Simulation summary

Task: estimate the PBEsol result for LaTlS2 (space group R-3m) (on the lattice of LaTlSe2).
Answer: θD from the mean sound velocity 190.7 K

Q: What does PET-OMat-S (machine-learned potential) give for TiLiPO (space group #51)?
A: The θD from the mean sound velocity is 425.3 K.

Task: estimate the HSE06 result for Ni2RhNb (space group #123).
Answer: θD from the mean sound velocity 492.7 K

Q: What does r2SCAN give for SnZrSr2O6 (space group #12)?
A: The θD from the mean sound velocity is 518.0 K.

Q: What does r2SCAN give for CaAgAs (space group P-6m2)?
A: The θD from the mean sound velocity is 257.0 K.
Experiment gives CaAgAs (P-62m) a Debye temperature of 278 K (single crystal, calorimetric, low-temperature Cp/T fit with T^3 and T^5 terms).

Q: What does PBEsol give for Mg4S2SeTe (space group #115)?
A: The θD from the mean sound velocity is 254.4 K.

Task: estimate the PBEsol result for ScYCs2O4 (space group #164).
Answer: θD from the mean sound velocity 373.9 K

Q: What does PBEsol give for In3LiP2Te2 (space group #115)?
A: The θD from the mean sound velocity is 200.0 K.